formula & symmetry & system & theory & remark & result & expt. \\
\hline
Gd3InO & Pm-3m & - & MACE-MPA-0 (machine-learned potential) & - & formation energy -1.48 eV/atom & - \\
monoclinic AgCuAl₂Se₂Te₂ & C2 & - & PET-OMat-S+D3(BJ) (machine-learned potential) & - & K0 57 GPa & - \\
tetragonal Co₆NiPt & P4/mmm & (2+2) SL & MACE-MPA-0 (machine-learned potential) & - & volume 11.7 Å³/atom & - \\
monoclinic V₂CoIrNi₂Si₆ & Pm & (1+1) SL & r2SCAN & - & formation energy -0.45 eV/atom & - \\
monoclinic ZrSnS₂Se₂ & Cc & - & rVV10 & - & computed VBM–CBM gap 0.00 eV & - \\
hexagonal Eu₂Zn₂SiGe & P-6m2 & (1+1) SL & PBEsol & - & crystallographic density Dx 7.040 g/cc; average nearest-neighbor distance ⟨dNN⟩ 2.685 Å; lattice constant a 4.231 Å; unit-cell parameter c 8.147 Å; average distance from Si to its 3 nearest neighbors 2.443 Å; average distance from Ge to its 3 nearest neighbors 2.443 Å & - \\
L12 ZrIr₃ & Pm-3m & - & BEEF-vdW & - & average DOS within approximately ±0.4 eV of the Fermi level 0.753 states/eV per atom & - \\
monoclinic ZrMoSe₄ & Cm & - & r2SCAN+rVV10 & - & average DOS within approximately ±0.4 eV of the Fermi level 0.527 states/eV per atom & - \\
trigonal Hf₃Zr₃GeBi₂ & P3 & (2+2) SL & PBEsol & - & average DOS within approximately ±0.4 eV of the Fermi level 0.716 states/eV per atom & - \\
Sc2AgMg & Cmcm & - & MS2 & doubtful: it includes the strain energy of another functional's geometry & formation energy -0.17 eV/atom & - \\
cubic Sr₂CuBi & Fm-3m & - & LDA & doubtful: it includes the strain energy of another functional's geometry & formation energy -0.45 eV/atom & - \\
FeCoRuGe & F-43m & 1 + 1 superlattice & RPA@PBEsol & doubtful: it includes the strain energy of another functional's geometry & formation energy -0.19 eV/atom & - \\
PdAgAuSe & C2/m & 2 + 2 superlattice & PBEsol & - & volume 17.6 Å³/atom & - \\
monoclinic SrAgBiSe₃ & P2₁/m & - & HSE06 & - & formation energy -0.94 eV/atom & - \\
CdZn2Sb2 & P-3m1 & - & PBEsol & - & volume 23.4 Å³/atom & - \\
rhombohedral Sc₂GeTe & R-3m & - & RPA@r2SCAN & - & formation energy -1.12 eV/atom & - \\
monoclinic PdPtNi₂Ge₂ & P2₁/m & (2+2) SL & PET-OMat-S (machine-learned potential) & - & Hill shear modulus 37.94 GPa; Hill Young's modulus EH 106.0 GPa; Poisson's ratio (Voigt–Reuss–Hill average) 0.397; longitudinal wave speed cL in a polycrystal 4.435 km s⁻¹; polycrystalline transverse sound velocity 1.836 km s⁻¹; elastic Debye temperature θD 257.4 K & - \\
tetragonal Ag₃Sn & I4/mmm & - & PBEsol & - & volume 18.2 Å³/atom & Ag3Sn (Pmmn): volume = 18.49 Å³/atom (diffraction) \\
orthorhombic CoNi₄Ir₇ & Cmmm & - & r2SCAN & - & average DOS within approximately ±0.4 eV of the Fermi level 1.301 states/eV per atom & - \\
tetragonal GeSnC & I4₁md & - & PBEsol & - & lattice constant a 3.529 Å; unit-cell parameter c 17.65 Å; crystallographic density Dx 6.144 g/cc; average nearest-neighbor distance ⟨dNN⟩ 2.094 Å; average distance from Sn to its 2 nearest neighbors 2.202 Å & - \\
rhombohedral CsRbKCu₃AsP & R3m & (1+1) SL & PBEsol & - & K0 24 GPa & - \\
tetragonal Hf₂Zr₂C & P4/mmm & (1+1) SL & WC & - & average DOS within approximately ±0.4 eV of the Fermi level 1.102 states/eV per atom & - \\
cubic Nb₃Co & Pm-3n & - & r2SCAN+rVV10 & - & average DOS within approximately ±0.4 eV of the Fermi level 0.922 states/eV per atom & - \\
Nb2NiPt & Pmm2 & 1 + 1 superlattice & r2SCAN & - & average DOS within approximately ±0.4 eV of the Fermi level 0.911 states/eV per atom & - \\